Calculated properties

We ran DFT-PBEsol on IrRhAl2 intermetallic in P4/mmm, no. 123 (+1% (001) biaxial strain) (remark: without LO-TO splitting) and found that its ω_max(Γ) is 420 cm-1. When InGaS2 in P-6m2 is calculated with PBEsol+D3(BJ)-ATM (remark: without LO-TO splitting), the ω_max(Γ) is 341 cm-1. When the barium zirconium titanium oxide Ba2ZrTiO6 in P4/mmm, no. 123 is calculated with rigid-ion Morse (force field) (remark: without LO-TO splitting), the ω_max(Γ) is 877 cm-1. When SrLi intermetallic in Pm-3m, no. 221 is calculated with PBE+D3(BJ) (remark: without LO-TO splitting), the ω_max(Γ) is 241 cm-1. We ran DFT-PBE on Al2CS in R3m (-1.2% biaxial strain in the (0001) plane) (remark: without LO-TO splitting) and found that its ω_max(Γ) is 721 cm-1. When zinc-blende GaAs in F-43m (-2% uniaxial strain along [001]) is calculated with DFT-PBE (remark: without LO-TO splitting), the ω_max(Γ) is 260 cm-1. Experiment gives unstrained GaAs (F-43m) a highest zone-centre phonon of 268.2 cm⁻¹ (far-infrared ellipsometry). We ran rVV10 on the titanium tin sulfide TiSnS4 in P2/m, no. 10 (remark: without LO-TO splitting) and found that its ω_max(Γ) is 329 cm-1. When MgZnSSe in R3m, no. 160 is calculated with PET-MAD-S 1.6 (machine-learned potential) (remark: without LO-TO splitting), the ω_max(Γ) is 345 cm-1. We ran MACE-MPA-0 (machine-learned potential) on SiGe in Pmma (remark: without LO-TO splitting) and found that its ω_max(Γ) is 413 cm-1. Experiment gives Si0.5Ge0.5 (diamond-type random alloy, Fd-3m) a highest zone-centre phonon of 490 cm⁻¹ (film, 300 K, Raman scattering). We ran MACE-MPA-0 (machine-learned potential) on Cd2BiNTe6 in P31m, no. 157 (remark: without LO-TO splitting) and found that its ω_max(Γ) is 469 cm-1. We ran optB88-vdW on SnGe in F-43m (remark: without LO-TO splitting) and found that its ω_max(Γ) is 218 cm-1. When cubic AlN in F-43m, no. 216 (-2% (111) biaxial strain) is calculated with MEAM (force field) (remark: without LO-TO splitting), the ω_max(Γ) is 839 cm-1. When AlN (F-43m) is measured, the highest zone-centre phonon is 646 cm⁻¹ (film, infrared spectroscopic ellipsometry). We ran SevenNet-l3i5 (machine-learned potential) on CoAl3 in Pm-3m (+1.2% uniaxial strain along [111]) (remark: without LO-TO splitting) and found that its ω_max(Γ) is 423 cm-1. When Mg3SbBi in P3m1, no. 156 (-1.6% (0001) biaxial strain) is calculated with DFT-r2SCAN (remark: without LO-TO splitting), the ω_max(Γ) is 251 cm-1. When In5NAs4 in Cm is calculated with GFN1-xTB (tight binding) (remark: without LO-TO splitting), the ω_max(Γ) is 420 cm-1. We ran PBE+D3(BJ) on 1T-HfS2 in P-3m1, no. 164 (remark: without LO-TO splitting) and found that its ω_max(Γ) is 333 cm-1. In the lab, it shows a highest zone-centre phonon of 338 cm⁻¹ (Raman at room temperature).